Calculated properties

Formula & Space group & System & experiment & Method & Remark & Result \\
\hline
tungsten(VI) oxide (WO3) & Pm-3m, no. 221 & under uniaxial strain of +1.5% in the [111] direction & - & PET-MAD-S 1.6 (machine-learned potential) & without LO-TO splitting & highest optical phonon frequency at Γ 565 1/cm \\
Cu2PH & P-6m2, no. 187 & at 6 GPa & - & r2SCAN & - & lattice parameter a 3.769 Å; length of lattice vector c 4.222 Å; D_calc 5.085 g/cc; average nearest-neighbor distance ⟨d_NN⟩ 2.111 Å; avg. NN distance at the Cu site (5 neighbors) 2.150 Å \\
indium fluoride (InF3) & Fm-3m, no. 225 & - & InF3 (R-3c): volume 15.19 Å³/atom (diffraction) & PBEsol & - & mean atomic volume 9.8 Å³/atom \\
CoPt2NiSi4 & Pm, no. 6 & (001) in-plane biaxial strain of +1.5% & - & PET-OMat-S (machine-learned potential) & - & mean atomic volume 13.8 Å³/atom \\